Calculated properties

Within r²SCAN, bismuth-site indium (site 1 of 2) in platinum bismuth antimonide (PtBiSb) in R3 (25% In) is found to have an average DOS within approximately ±0.4 eV of the Fermi level of 0.415 states/eV per atom.
Sb substituting for Ni in NiO in R-3m (1 in 14) was studied in GGA-PBE (remark: doubtful: the moment doesn't fit the electron count, so bands are partly filled on this k-mesh), where its calculated largest energy gap near the Fermi level equals 0.308 eV and its calculated energy gap between occupied and unoccupied states equals 0.000 eV. In experiments on undoped NiO (R-3m), the band gap is 3.5 eV (4 K, optical reflectivity).
CuPt-ordered Ga₂AsSb was studied in PET-OMAD-S (machine-learned potential), where its formation enthalpy equals -0.19 eV per atom.
Within WC, Sr₂BaSi₆N₂O₁₂ in P3̄ (remark: doubtful: it includes the strain energy of another functional's geometry) is found to have an energy relative to the composition-weighted average of Ba₃Si₆N₂O₁₂ and Sr₃Si₆N₂O₁₂ in their P3̄ forms of 1.388 meV atom⁻¹.
PdTa2S4Te2 in Cm was studied in PET-MAD-S 1.6 (machine-learned potential) (remark: doubtful: it includes the strain energy of another functional's geometry), where its formation enthalpy equals -0.78 eV per atom.
The (100) surface of SrAg2As2 in P4/nmm (6.6 Å film) was studied in LDA (remark: doubtful: it includes the strain energy of another functional's geometry), where its surface energy σ equals 0.89 J/m2.
A neutral vacancy on the nitrogen sublattice in Ti₂CN in P4/mmm (32-atom cell) was studied in GGA-PBEsol, where its average outward movement of the atoms coordinating the defect site equals 0.102 angstrom and its maximum host-atom displacement equals 0.111 angstrom.
Within PET-OMat-S+D3(BJ) (machine-learned potential), scandium aluminum nitride (Sc₃AlN₄) in R3̄m is found to have a volume of 10.5 Å³/atom.